Calculated properties

| Crystal | Space group | Case | Functional | Remark | Result | experiment |
|---|---|---|---|---|---|---|
| spinel HgCr2S4 | - | - | DFT-r2SCAN | without LO-TO splitting | highest zone-center phonon frequency 382 cm-1 | - |
| Th7Rh3 | P63mc, hexagonal | - | DFT (LDA) | - | lattice constant a 9.807 Å; lattice constant c 6.139 Å | a = 10.028, c = 6.293 Å (diffraction) |
| TaCl3 | C2/m, monoclinic | - | SCAN | - | lattice constant a 6.171 Å; lattice constant b 9.833 Å; lattice constant c 6.479 Å; cell angle β 105.80 degrees | - |
| Fe2P-type Pt2Ge | - | - | revTPSS | - | formation energy -0.4 eV/atom | - |
| hexagonal ErSi2 | - | - | DFT-PBE | - | volume 19 Å³/atom | - |
| rock-salt MgS | Fm-3m | - | revPBE | - | isotropic shear modulus 49.3 GPa; isotropic Young's modulus 120 GPa; isotropic Poisson's ratio 0.216; elastic constant C11 130 GPa; elastic constant C12 40.6 GPa; elastic constant C13 40.6 GPa | - |
| nantokite (CuCl) | - | r2SCAN-optimized structure | DFT-HSE06 | - | calculated least direct gap 2.41 eV | band gap = 3.4 eV |
| AlB2-type TiB2 | - | - | DFT-PBEsol | - | volume 8 Å³/atom | volume = 8.59 Å³/atom (diffraction) |
| Ba2BiFeS5 | Pnma, orthorhombic | - | r2SCANh | - | spin moment of Fe 3.62 μB | ordered moment = 3.78 μB (for Fe, at a low temperature, by neutron diffraction, on a powder) |
| beta-pyrochlore KOs2O6 | - | - | rev-vdW-DF2 | - | formation energy -1.3 eV/atom | - |
| CeS | Fm-3m, cubic | - | revTPSS | - | elastic constant C33 260 GPa; elastic constant C44 28.7 GPa; elastic constant C66 28.7 GPa | - |
| monoclinic perovskite BiMnO3 | C2/c, monoclinic | - | r2SCAN+U | with PBEsol+U's ε∞ | highest phonon at Γ with LO-TO splitting 607 cm⁻¹ | - |
| beryl (Be3Al2Si6O18) | - | - | BLYP | - | elastic constant C33 261 GPa; elastic constant C44 60.7 GPa; elastic constant C66 83.2 GPa | C33 = 283.4 GPa (hexagonal, single crystal, 298 K), C44 = 66.1 GPa (hexagonal, single crystal, 298 K), C66 = 97.25 GPa (beryl) |
| LiTi2O4 spinel | - | - | vdW-DF-cx | - | volume 10 Å³/atom | volume = 10.55 Å³/atom (diffraction) |
| D022 NbAl3 | I4/mmm | - | vdW-DF-cx | - | formation energy -0.4 eV/atom | - |
| D022 TaPd3 | I4/mmm | - | MS2 | - | volume 15 Å³/atom | volume = 15.01 Å³/atom (diffraction) |
| ReB4 | P63/mmc | - | BEEF-vdW | - | formation energy -0.2 eV/atom | - |
| LiYF4 | I41/a, tetragonal | - | HSEsol | - | highest phonon at Γ with LO-TO splitting 589 cm⁻¹ | - |
| GaV4S8 | F-43m | - | DFT-PBE | - | lattice constant a 9.729 Å | a = 9.661 Å (300 K, X-ray powder diffraction) |
| kosmochlor (NaCrSi2O6) | - | - | DFT-PBEsol | - | spin moment of Cr 2.31 μB | ordered moment = 2.3 μB (for Cr) |
| AlB2-type MnB2 | P6/mmm, hexagonal | - | RPBE | in its own antiferromagnetic order | net magnetic moment 0.0 μB/atom | saturation moment per atom = 0.0833 μB (AlB2 type, bulk magnetic measurements) |
| Mn2ZnAs2 | P-3m1, trigonal | - | revTPSS | - | spin moment of Mn 2.51 μB | - |
| NaCl-type UN | - | - | vdW-DF-cx | - | formation energy -1.4 eV/atom | formation enthalpy = -68.5 kcal/mol (rock-salt (B1), 298 K) |
| GdAl2 | Fd-3m | - | BEEF-vdW | - | elastic constant C33 166 GPa; elastic constant C44 59.2 GPa; elastic constant C66 59.2 GPa | C44 = 64.61 GPa (4 K, measured elastic constants) |
| ThS | Fm-3m, cubic | - | DFT-PBEsol | - | formation energy -2.0 eV/atom | formation enthalpy = -94.5 kcal/mol (single crystal, 298 K) |
| sperrylite (PtAs2) | - | - | DFT-PBE | - | elastic constant C33 291 GPa; elastic constant C44 67.6 GPa; elastic constant C66 67.6 GPa | - |
| MgGa2S4 | C2/c | - | DFT-PBE | - | lattice constant a 13.042 Å; lattice constant b 22.859 Å; lattice constant c 6.467 Å; cell angle β 108.34 degrees | - |
| CeB6 | Pm-3m, cubic | - | AM05 | - | isotropic shear modulus 121 GPa; isotropic Young's modulus 296 GPa; isotropic Poisson's ratio 0.223; elastic constant C11 503 GPa; elastic constant C12 16.1 GPa; elastic constant C13 16.1 GPa | C11 = 473 GPa (CsCl-type), C12 = 16 GPa (experiment of Lüthi et al. 1984) |
| C15 Laves phase TaV2 | - | - | AM05 | - | bulk modulus 211 GPa | bulk modulus = 200 GPa (C15, at low temperatures) |
| CdCl2-type NiI2 | R-3m, rhombohedral | - | B3LYP | it relaxed far from the starting structure | static dielectric constant 6 | static permittivity = 6.2 (along c, infrared reflectivity) |
| cubic spinel Ge3N4 | - | - | DFT-PBE | - | volume 10 Å³/atom | - |
| Pd2Si | P-62m | - | optB86b-vdW | - | longitudinal speed of sound 5.24 km/s; transverse speed of sound 2.36 km/s; Debye temperature 319 K | Debye temperature = 337 K (calorimetric, low-temperature specific heat) |